Calculated properties

Calculations on tetragonal MnPt5Ga4 (space group P4/mmm, tetragonal) with PBEsol yield a D(E) averaged from about 0.2 eV below to about 0.2 eV above EF of 0.355 states/eV per atom, a degree of spin polarisation around EF of -2.68 % and a largest atomic spin magnetic moment of 3.777 μB. Calculations on hexagonal MnTe (space group P6_3/mmc, hexagonal) (under biaxial strain of -1% in the (0001) plane) with PBEsol (remark: doubtful) yield a D(E) averaged from about 0.2 eV below to about 0.2 eV above EF of 0.374 states/eV per atom. Calculations on tetragonal NbZn2 (space group I4/mmm, tetragonal) with LDA yield a D(E) averaged from about 0.2 eV below to about 0.2 eV above EF of 0.274 states/eV per atom and a mean Fermi speed of 7.216 10⁵ m/s. Calculations on tetragonal BaPtCdGa2 (space group I-4m2, tetragonal) (lattice parameters set to BaPtZnGa2 values) with vdW-DF2 yield a D(E) averaged from about 0.2 eV below to about 0.2 eV above EF of 0.547 states/eV per atom. With r²SCAN+rVV10, we obtain for Ni2Cu3Ag3Al2 (space group Pm) a D(E) averaged from about 0.2 eV below to about 0.2 eV above EF of 0.485 states/eV per atom, a degree of spin polarisation around EF of -28.65 % and a largest atomic spin magnetic moment of 0.537 μB. Calculations on monoclinic Ti3PtSi4 (space group Pm, monoclinic) (+0.75% uniaxial deformation along [001]) with r2SCAN yield a D(E) averaged from about 0.2 eV below to about 0.2 eV above EF of 0.554 states/eV per atom, an energy relative to the unstrained structure of 0.170 meV atom⁻¹ and a longitudinal stress in uniaxial tension (+) or compression (−) of 0.600 GPa. With PBEsol, we obtain for rhombohedral BaTiP2 (space group R-3m, rhombohedral) a D(E) averaged from about 0.2 eV below to about 0.2 eV above EF of 0.283 states/eV per atom, a mean Fermi speed of 5.026 10⁵ m/s, a G_VRH of 40.16 GPa, a modulus of elasticity (Hill average) of 102.5 GPa, an elastic tensor component C11 of 118.3 GPa and an elastic tensor component C12 of 37.54 GPa. With r2SCAN, we obtain for hexagonal Pd2BiTe (space group P-6m2, hexagonal) (-1.2% uniaxial deformation along [1-100]) a D(E) averaged from about 0.2 eV below to about 0.2 eV above EF of 0.476 states/eV per atom, a mean Fermi speed of 6.231 10⁵ m/s, an energy relative to the unstrained structure of 0.610 meV atom⁻¹ and a longitudinal stress in uniaxial tension (+) or compression (−) of -0.726 GPa. With r2SCAN, we obtain for tetragonal PtPd3Ni4 (space group I4/mmm, tetragonal) a D(E) averaged from about 0.2 eV below to about 0.2 eV above EF of 1.181 states/eV per atom, a degree of spin polarisation around EF of -76.18 % and a largest atomic spin magnetic moment of 0.886 μB. With HSE06, we obtain for tetragonal LaZr2Ir2 (space group I4/mmm, tetragonal) a D(E) averaged from about 0.2 eV below to about 0.2 eV above EF of 0.639 states/eV per atom. Calculations on tetragonal Hf3Ga2 (space group P4/mbm, tetragonal) (under biaxial strain of +1% in the (001) plane) with r²SCAN+SOC yield a D(E) averaged from about 0.2 eV below to about 0.2 eV above EF of 0.997 states/eV per atom, an energy relative to the unstrained structure of 1.604 meV atom⁻¹ and a direction-averaged in-plane stress σip (positive for tension) of 1.010 GPa. Calculations on W3Pb (space group Pm-3n) with SCAN yield a D(E) averaged from about 0.2 eV below to about 0.2 eV above EF of 0.541 states/eV per atom. With HSE06, we obtain for rhombohedral Mg2Fe3Al (space group R-3m, rhombohedral) a D(E) averaged from about 0.2 eV below to about 0.2 eV above EF of 0.561 states/eV per atom, a degree of spin polarisation around EF of -43.29 % and a largest atomic spin magnetic moment of 2.819 μB. Calculations on tetragonal LaPt2Al2 (space group P4/nmm, tetragonal) with r²SCAN+SOC yield a D(E) averaged from about 0.2 eV below to about 0.2 eV above EF of 0.671 states/eV per atom. With r2SCAN, we obtain for trigonal AgSnSb (space group P3m1, trigonal) (under biaxial strain of +1% in the (0001) plane) a D(E) averaged from about 0.2 eV below to about 0.2 eV above EF of 0.436 states/eV per atom, a mean Fermi speed of 8.448 10⁵ m/s, an energy relative to the unstrained structure of 0.313 meV atom⁻¹ and a direction-averaged in-plane stress σip (positive for tension) of 0.299 GPa. Calculations on Mn2Ir3Ge (space group P-3m1) (at 6 GPa) with r²SCAN+rVV10 yield a D(E) averaged from about 0.2 eV below to about 0.2 eV above EF of 0.305 states/eV per atom, a degree of spin polarisation around EF of 99.84 % and a largest atomic spin magnetic moment of 3.766 μB. With r2SCAN, we obtain for Nb2WCo4Ag (space group Pmmm) (+3% uniaxial strain along [100], other dimensions held) a D(E) averaged from about 0.2 eV below to about 0.2 eV above EF of 0.865 states/eV per atom, an energy relative to the unstrained structure of 10.67 meV atom⁻¹ and a longitudinal stress in uniaxial tension (+) or compression (−) of 8.685 GPa. With OFR2, we obtain for rhombohedral MgCo2BiO6 (space group R3, rhombohedral) (under biaxial strain of -3% in the (0001) plane) a D(E) averaged from about 0.2 eV below to about 0.2 eV above EF of 0.375 states/eV per atom. Calculations on rhombohedral Pd3In4 (space group R-3m, rhombohedral) with vdW-DF2 yield a D(E) averaged from about 0.2 eV below to about 0.2 eV above EF of 0.455 states/eV per atom. Calculations on CeIrSn3 (space group I4mm) with LDA yield a D(E) averaged from about 0.2 eV below to about 0.2 eV above EF of 2.740 states/eV per atom, a degree of spin polarisation around EF of 82.28 % and a largest atomic spin magnetic moment of 0.812 μB. Calculations on orthorhombic YSc2Si4 (space group Immm, orthorhombic) with r2SCAN yield a D(E) averaged from about 0.2 eV below to about 0.2 eV above EF of 0.308 states/eV per atom, a G_VRH of 68.95 GPa, a modulus of elasticity (Hill average) of 169.4 GPa, a Poisson's ratio (Voigt–Reuss–Hill average) of 0.229, a longitudinal wave speed cL in a polycrystal of 7.228 km s⁻¹ and a S-wave velocity of the polycrystalline material of 4.288 km s⁻¹. Calculations on monoclinic Ag5Cu3 (space group P2/m, monoclinic) (+1.6% biaxial strain parallel to (001), zero out-of-plane strain) with LDA yield a D(E) averaged from about 0.2 eV below to about 0.2 eV above EF of 0.318 states/eV per atom. Calculations on monoclinic ZrPt3Ge4 (space group Pm, monoclinic) with optPBE-vdW yield a D(E) averaged from about 0.2 eV below to about 0.2 eV above EF of 0.547 states/eV per atom. With PBEsol, we obtain for monoclinic Hf2Ti4NiSb (space group Pm, monoclinic) (under biaxial strain of +1.6% in the (100) plane) a D(E) averaged from about 0.2 eV below to about 0.2 eV above EF of 1.013 states/eV per atom, an energy relative to the unstrained structure of 6.596 meV atom⁻¹ and a direction-averaged in-plane stress σip (positive for tension) of 3.728 GPa. Calculations on hexagonal UPdSn (space group P6/mmm, hexagonal) with HISS yield a D(E) averaged from about 0.2 eV below to about 0.2 eV above EF of 0.425 states/eV per atom. With r2SCAN, we obtain for TiPdGe (space group P-62m) (+2.4% uniaxial strain along [0001], other dimensions held) a D(E) averaged from about 0.2 eV below to about 0.2 eV above EF of 0.536 states/eV per atom, an energy relative to the unstrained structure of 5.918 meV atom⁻¹ and a longitudinal stress in uniaxial tension (+) or compression (−) of 4.727 GPa. Calculations on monoclinic Ta5Ag3 (space group C2/m, monoclinic) (+1.6% biaxial strain parallel to (010), zero out-of-plane strain) with r2SCAN yield a D(E) averaged from about 0.2 eV below to about 0.2 eV above EF of 0.827 states/eV per atom, an energy relative to the unstrained structure of 10.51 meV atom⁻¹ and a direction-averaged in-plane stress σip (positive for tension) of 5.658 GPa. Calculations on ZrTa2Si2 (space group P4/mbm) with r2SCAN yield a D(E) averaged from about 0.2 eV below to about 0.2 eV above EF of 0.208 states/eV per atom. With HSEsol, we obtain for V2AlN (space group P63/mmc) a D(E) averaged from about 0.2 eV below to about 0.2 eV above EF of 0.417 states/eV per atom. In experiments on NbCo2Al (Fm-3m) at ambient pressure, the ordered moment is 0.67 μB (for Co). With HSE06, we obtain for Heusler NbCo2Al (at p = 4 GPa) a D(E) averaged from about 0.2 eV below to about 0.2 eV above EF of 0.144 states/eV per atom, a degree of spin polarisation around EF of 86.23 % and a largest atomic spin magnetic moment of 1.331 μB. Calculations on tetragonal V5S4 (space group I4/m, tetragonal) (+2.4% biaxial strain parallel to (100), zero out-of-plane strain) with r2SCAN yield a D(E) averaged from about 0.2 eV below to about 0.2 eV above EF of 0.651 states/eV per atom and a direction-averaged in-plane stress σip (positive for tension) of 6.728 GPa. With r2SCAN, we obtain for monoclinic ordered HgGaS1.5Te0.5 (space group Pm, monoclinic) a D(E) averaged from about 0.2 eV below to about 0.2 eV above EF of 0.123 states/eV per atom.